Computed values

Calculations on MgMo2N3 [P63/mmc] with isotropic Eliashberg theory in r2SCAN yield a superconducting temperature by isotropic Eliashberg theory in r2SCAN of 0.7 K. Calculations on ScHS [P42mc, no. 105] with r2SCAN yield a net magnetic moment of 0.00 μB/atom. Calculations on half-Heusler TiNiSi (temperature: 300) with Boltzmann equation in r2SCAN yield a mean lattice thermal conductivity in r2SCAN at 300 K of 38.0 W/(m K), a lattice thermal conductivity in its worst direction at 300 K by the Boltzmann equation in r2SCAN of 38.04 W/(m K), a ratio of the best direction's lattice thermal conductivity to the worst's at 300 K by the Boltzmann equation in r2SCAN of 1.00, a mean width of the phonons, as a share of their frequency, at 300 K by the Boltzmann equation in r2SCAN of 0.33 % and a share of the lattice thermal conductivity that is tunnelling between modes at 300 K by the Boltzmann equation in r2SCAN of 0.31 %. With r2SCAN, we obtain for scandium titanium oxide (Sc2TiO5) [Cmc21, no. 36] a density of 3.63 g/cm³, an energy above competing phases of -6 meV/atom and a cohesive energy of 7.02 eV/atom. Calculations on Mg6PN3 [Ia-3, no. 206] with TASK yield a calculated excess of the least direct gap over the band gap in TASK of 0.04 eV. Calculations on intermetallic HfTiTaMo [F-43m, no. 216] with r2SCAN yield a shear modulus of 23 GPa and a Young's modulus of 66 GPa. With r2SCAN, we obtain for hexagonal Pd2As a volume of 15.7 Å³/atom. In experiments on Pd2As (Cmc21), the volume is 14.98 Å³/atom (diffraction). With r2SCAN, we obtain for S [R-3] a distance of the first peak above the first inflection of 0.5 eV. With r2SCAN, we obtain for intermetallic BaAl3 [P63/mmc, no. 194] a volume of 27.5 Å³/atom. With a learned potential, on a structure that the potential relaxed and DFT didn't, we obtain for lutetium carbide (Lu4C3) [I-43d, no. 220] a volume by a learned potential, on a structure that it relaxed and DFT didn't of 15.59 Å³ per atom, a formation energy by a learned potential, on a structure that it relaxed and DFT didn't of -0.537 eV per atom and an energy above rivals by a learned potential, on a structure that it relaxed and DFT didn't of -27 meV per atom. Calculations on gadolinium yttrium oxide (Gd3Y13O24) [P1, no. 1] with r2SCAN, with HSE06's ε∞ yield a highest vibration at Γ, with the longitudinal shift of 623 cm⁻¹. With r2SCAN, we obtain for ordered Sn0.5Ge0.5Te (11-20) [R3m, no. 160] a surface energy of 0.35 J/m2.